Computed values

## orthorhombic ordered Hg0.5Zn0.5S (Pna2_1, #33), (010) surface plane, 7.9 Å thick layer
r²SCAN+SOC results
remark: doubtful: it includes the strain energy of another functional's geometry
E_surf: 0.3 J/m2

## tetragonal La2Pd3AgGe4 (P-4m2, #115), Vac_Pd^{×} (4-fold site), supercell size: 30 atoms, reference: pure elements
PET-MAD-S 1.6 (machine-learned potential) results
defect formation energy: 1.8 eV

## Cu2SiS3 (Cmc21)
PBEsol results
computed direct band gap: 1.458 eV
expt.: Cu2SiS3 (Cc): band gap = 2.56 eV (powder)

## tetragonal Pd7InGe2 (I4/mmm, #139), (100) surface plane, 6.0 Å thick layer
r2SCAN results
average distance from each atom to its closest neighbor: 2.541 angstrom
z_max − z_min of the slab's atomic positions: 4.142 angstrom
shortest interatomic contact: 2.461 angstrom

## FeNi4 (C2/m), (100) surface, 3.6 Å film
PBEsol results
E_surf: 2.7 J/m2

## infinite-layer SrCuO2 (P4/mmm), Ga substituting for Cu, 1 in 8
PET-OMat-S (machine-learned potential) results
substitution energy: -1.6 eV

## trigonal Cd2ZnSSe2 (P3m1, #156), (11-20) surface plane, 8.3 Å thick layer
PBEsol results
ionization energy: 5.8 eV

## trigonal Co2Ni3Cu (P-3m1, #164)
BEEF-vdW results
N(E) within ~0.4 eV of EF: 1.206 states/eV per atom
spin polarisation in the vicinity of the Fermi level: -68.07 %
maximum atom-resolved spin moment: 1.714 μ_B